Simulation summary

ilmenite-type sodium metaniobate (R-3) / GLLB-SC (remark: doubtful) / hole conductivity effective mass (directional harmonic mean) 3.204 mₑ
GeSiO4 (F-43m) / DFT (PBEsol) / compression modulus 132 GPa
LuAl3O6 (R-3) / SevenNet-l3i5+D3(BJ) (machine-learned potential) / lowest zone-centre optic mode frequency (negative when imaginary) 109.5 cm⁻¹
PbBeS2 (R-3m) / DFT (PBEsol) / crystal density 6.445 g/cc / average nearest-neighbor distance 2.519 Å / cell parameter a 3.590 Å / unit cell dimension c 19.41 Å / average Be-site bond length (6 nearest neighbors) 2.386 Å
cadmium diarsenide (I4_122) / PBEsol+D3(BJ) / V/N 23.5 Å^3/atom
SiGe7 (P-43m), -2% biaxial strain in the (110) plane / Tersoff (force field) / strain energy 10.53 meV per atom / mean in-plane stress (negative in compression) -3.909 GPa
WMo3 (Immm) / EAM (force field) / V/N 15.8 Å^3/atom
Hf2ZrTi2S10, sheet / HSE06 hybrid DFT / computed minimum vertical band gap 1.858 eV
La2FeTiO6 (P4/mmm) / DFT (PBE) (remark: doubtful) / electronic density of states near the Fermi level (within about 0.2 eV) 0.433 states/eV per atom / DOS spin polarization near E_F -24.01 % / max. atomic spin moment m_s 1.974 μB
SnSi3 (P-4m2), on the lattice of GeSi3 / DFT (PBEsol) / average nearest-neighbor distance 2.336 Å / average Sn-site bond length (4 nearest neighbors) 2.464 Å
Ga2AlAs3 (I-4m2) / r2SCAN meta-GGA / effective mass of electrons 0.08 mₑ
anti-K2NiF4-type Ba4Sb2O, +1.5% uniaxial strain along [110] / r2SCAN meta-GGA / V/N 36.8 Å^3/atom [experiment: unstrained Ba4Sb2O (I4/mmm): volume 33.55 Å³/atom (diffraction)]